{"compound": "Au8Sb", "space_group": "I4/mmm", "system": "(110) surface, 12.6 Å film", "method": "HSE06 hybrid DFT", "computed energy band gap [eV]": 0.00}
{"compound": "Nb2CSTe", "space_group": "P3m1", "system": "sheet, 1 layer", "method": "DFT-LDA", "computed energy band gap [eV]": 0.00}
{"compound": "Pt1 Rh3 (0001) surface", "space_group": "P6_3/mmc, #194", "system": "6.6 Å thin film", "method": "DFT (PBEsol)", "computed energy band gap [eV]": 0.00}
{"compound": "ordered Mg0.4Cd0.6Te (100) surface", "space_group": "I-4m2, #119", "system": "9.2 Å thin film", "method": "DFT (PBEsol)", "computed energy band gap [eV]": 1.79, "observed": "Mg0.4Cd0.6Te (alloy, F-43m): band gap = 2.35 eV (film, 5 K)"}
{"compound": "Ge4 Si1 Sn1 (100) surface", "space_group": "I-4m2, #119", "system": "8.2 Å slab, dangling bonds saturated with H", "method": "HSEsol", "computed energy band gap [eV]": 1.43}
{"compound": "V3Au2", "space_group": "I4/mmm", "system": "(110) surface, 4.3 Å film", "method": "HSE06 hybrid DFT", "computed energy band gap [eV]": 0.00}
{"compound": "Al2B3As3Sb2", "space_group": "Imm2", "system": "(010) surface, 3.7 Å film", "method": "rev-vdW-DF2", "computed energy band gap [eV]": 0.00}
{"compound": "Rh1 Zn1 (110) surface", "space_group": "Pm-3m, #221", "system": "18.9 Å thin film", "method": "LDA (VWN)", "computed energy band gap [eV]": 0.00}
{"compound": "In2 Ni4 Sb2 Ti3 Zr1", "space_group": "C2, #5", "method": "HSEsol", "computed energy band gap [eV]": 0.58}
{"compound": "L12 Ni3Si (311) surface", "system": "7.3 Å thin film", "method": "r2SCAN+rVV10", "computed energy band gap [eV]": 0.00, "observed": "bulk Ni3Si (Pm-3m): band gap = 0 eV (metallic, no gap)"}
{"compound": "Cl1 Cs1 O2 (100) surface", "space_group": "Cmcm, #63", "system": "6.5 Å thin film", "method": "r2SCAN meta-GGA", "computed energy band gap [eV]": 3.19}
{"compound": "Al2BAs3", "system": "(010) film, about 11 Å thick (on the ordered crystal's own axes), with Sb for the outermost As", "method": "HSE12s", "computed energy band gap [eV]": 0.00}
{"compound": "Cu2 Fe1 Pt1 (110) surface", "space_group": "P4mm, #99", "system": "3.8 Å thin film", "method": "DFT (PBEsol)", "computed energy band gap [eV]": 0.00}
{"compound": "IrPTe", "space_group": "P21/c", "system": "(001) surface, 9.1 Å film", "method": "HSE06 hybrid DFT", "computed energy band gap [eV]": 0.47}
{"compound": "VMo2", "space_group": "I4/mmm", "system": "(001) surface, 4.6 Å film", "method": "r2SCAN+SOC", "computed energy band gap [eV]": 0.00}
{"compound": "Cu2P", "system": "(111) film, about 12 Å thick, with Au for the outermost Cu", "method": "DFT-LDA", "computed energy band gap [eV]": 0.00}
{"compound": "Mg3Ge2", "space_group": "P43212", "method": "HSE06 hybrid DFT", "computed energy band gap [eV]": 0.00}
{"compound": "H1 Te2 V1", "space_group": "R3m, #160", "system": "two-dimensional (2D) nanosheet, 1 layer thick", "method": "r2SCAN+D3(BJ)", "computed energy band gap [eV]": 1.07}
{"compound": "Ag3 Te1 (111) surface", "space_group": "Pm-3m, #221", "system": "9.8 Å thin film", "method": "MS-PBEl", "computed energy band gap [eV]": 0.00}
{"compound": "Pt2 Rh1 Ru3 (11-20) surface", "space_group": "P3m1, #156", "system": "6.8 Å thin film", "method": "r2SCAN meta-GGA", "computed energy band gap [eV]": 0.00}
{"compound": "TiAgAl2", "space_group": "I-4m2", "method": "HSE06 hybrid DFT", "computed energy band gap [eV]": 0.00}
{"compound": "Fe4Pd2Pt3", "space_group": "Fmm2", "method": "HSE06 hybrid DFT", "computed energy band gap [eV]": 0.00}
{"compound": "Al1 Mo1 Rh2 (110) surface", "space_group": "P4/mmm, #123", "system": "4.0 Å thin film", "method": "HSE06 hybrid DFT", "computed energy band gap [eV]": 0.00}
{"compound": "YFe4As2", "space_group": "P42/mnm", "system": "(100) surface, 7.1 Å film", "method": "HISS", "computed energy band gap [eV]": 0.00}
{"compound": "Hf3 Pt2 Se10", "space_group": "C2/m, #12", "method": "r2SCAN+D3(BJ)", "computed energy band gap [eV]": 0.63}
{"compound": "Pt1 Se10 Sn2 V2", "space_group": "Cm, #8", "method": "HSE06 hybrid DFT", "computed energy band gap [eV]": 0.00}
{"compound": "Al1 Ta1 Y1 (100) surface", "space_group": "P4/nmm, #129", "system": "10.1 Å thin film", "method": "r2SCAN+SOC", "computed energy band gap [eV]": 0.00}
{"compound": "Mg1 P2 Sr2", "space_group": "Cmc2_1, #36", "method": "DD-r2SCANH", "computed energy band gap [eV]": 2.27}
{"compound": "I6 Mn1 Sb1 Tl1", "space_group": "P312, #149", "method": "r2SCAN meta-GGA", "computed energy band gap [eV]": 2.16}
{"compound": "Mg1 Pb2 Se4 Sn1 (010) surface", "space_group": "C2/m, #12", "system": "4.2 Å thin film", "method": "DFT (PBEsol)", "computed energy band gap [eV]": 1.76}
{"compound": "Ta1 W3", "system": "(010)-oriented film, around 9 Å thick, {110} surface in the parent cubic setting, substitutional Nb on the outermost Ta sites", "method": "DFT (PBEsol)", "computed energy band gap [eV]": 0.00}
{"compound": "La1 Ru1 Si2 (010) surface", "space_group": "P2_1/m, #11", "system": "6.1 Å thin film", "method": "HISS+SOC", "computed energy band gap [eV]": 0.00}